First-principles data

| Compound | Symmetry | lab value | Method | Result |
|---|---|---|---|---|
| zirconium monohydride | No. 200 | ZrH (P42/mmc): volume = 13.01 Å³/atom (diffraction) | r2SCAN | average volume per atom 12.5 Å³/atom |
| Ta3Rh2Si3 | Cmcm | - | PBE | mass density 11.47 g/cm³; energy above the convex hull of competing phases 57 meV atom⁻¹; E_coh per atom 6.90 eV atom⁻¹; density of states at the Fermi energy 0.57 per eV per atom |
| thallium fluoride | No. 225 | TlF (Pbcm): cohesive energy = 582 kJ/mol (heats of formation); TlF (orthorhombic, Pbcm): density = 8.36 g/cm³ | r²SCAN+rVV10 | mass density 8.86 g/cm³; E_coh per atom 3.44 eV atom⁻¹ |
| full-Heusler Ni₂ZrSn | - | - | r²SCAN+rVV10 | net spin moment 0.00 μB/atom |
| B2 KCl | Pm-3m | - | a fit to the RPA's screening (on r²SCAN's bands) | inverse screening radius 1.34 Å⁻¹ |
| Cs₂VF₆ | No. 164 | - | r²SCAN+rVV10 | mass density 4.54 g/cm³; energy above the convex hull of competing phases -46 meV atom⁻¹; E_coh per atom 4.61 eV atom⁻¹ |
| Zr₃N₂Se₂Br₂ | No. 12 | - | r²SCAN+rVV10 | average volume per atom 24.0 Å³/atom |
| YOs2Si2 | I4/mmm | - | PBE | average volume per atom 16.9 Å³/atom |
| LaCuGa | Pnma | - | r²SCAN+rVV10 | E_form -0.50 eV atom⁻¹ |
| Pd₅Ag₂ZnSn₂ | No. 166 | - | r2SCAN | modulus of elasticity in shear 27 GPa; Young's modulus 76 GPa |
| K₂Mg₄Cd₁₃ | No. 160 | - | r2SCAN | net spin moment 0.00 μB/atom |
| CdSc₂S₄ thiospinel | - | band gap = 2.3 eV (spinel) | r²SCAN+rVV10 | theoretical band gap 1.32 eV |
| TiFe | Cmmm | - | r2SCAN | maximum local magnetic moment 2.14 Bohr magnetons; spontaneous magnetization 0.18 T; absolute spin polarisation at the Fermi level 4 % |
| Fe2Hg3Se2 | I4/mmm | - | r2SCAN | maximum local magnetic moment 3.05 Bohr magnetons; spontaneous magnetization 0.00 T; energy gain of the FM state over the most stable alternative spin configuration -280 meV per magnetic atom |
| Hf₄CuSi₄ | No. 12 | - | r2SCAN | net spin moment 0.00 μB/atom |
| aluminum oxychloride | No. 59 | - | r2SCAN | net spin moment 0.00 μB/atom |
| Fe₄BeP | No. 97 | - | PBE | net spin moment 1.32 μB/atom |
| Mn₃CuC | No. 221 | - | PBE | maximum local magnetic moment 2.34 Bohr magnetons; spontaneous magnetization 1.61 T; absolute spin polarisation at the Fermi level 75 %; energy gain of the FM state over the most stable alternative spin configuration 0.2 meV per magnetic atom |
| Sc₇ZrTi | No. 40 | - | PBE | average volume per atom 23.5 Å³/atom |
| BiTh3Se4I | Pm | - | HSEsol | average volume per atom 26.8 Å³/atom |
| CoMnS2 | Pmc21 | - | r2SCAN | mass density 3.76 g/cm³; energy above the convex hull of competing phases 24 meV atom⁻¹; E_coh per atom 4.26 eV atom⁻¹ |
| Cs₂KScF₆ | No. 225 | - | r2SCAN | mass density 3.99 g/cm³; energy above the convex hull of competing phases -42 meV atom⁻¹; E_coh per atom 4.75 eV atom⁻¹ |
| Cs₂RuH₆Te | No. 8 | - | r2SCAN | theoretical band gap 0.87 eV |
| beta-thorium tetrachloride | - | - | HSE06 | theoretical smallest direct gap 5.42 eV |
| LuSeF | No. 139 | - | r2SCAN | E_form -3.07 eV atom⁻¹ |
| LiPtCrO₄ | No. 74 | - | r2SCAN | mass density 7.02 g/cm³; energy above the convex hull of competing phases 2 meV atom⁻¹; E_coh per atom 4.85 eV atom⁻¹ |
| (NH4)2CsCr(O2)4 | I-42m | - | r2SCAN | mass density 2.84 g/cm³; energy above the convex hull of competing phases 487 meV atom⁻¹; E_coh per atom 3.48 eV atom⁻¹ |
| Cs₂BaSrI₆ | No. 11 | - | HSE06 | theoretical band gap 4.48 eV |
| Fe3CrO6 | P1 | - | r²SCAN+U | average volume per atom 10.8 Å³/atom |
| Na₃CuFe₂O₆ | No. 12 | - | r²SCAN+U | mass density 4.51 g/cm³; energy above the convex hull of competing phases 21 meV atom⁻¹ |
| UScCoIr₅ | No. 123 | - | PBE | average volume per atom 15.6 Å³/atom |
| Zr₂N₂Se | No. 164 | - | r2SCAN | average volume per atom 15.3 Å³/atom |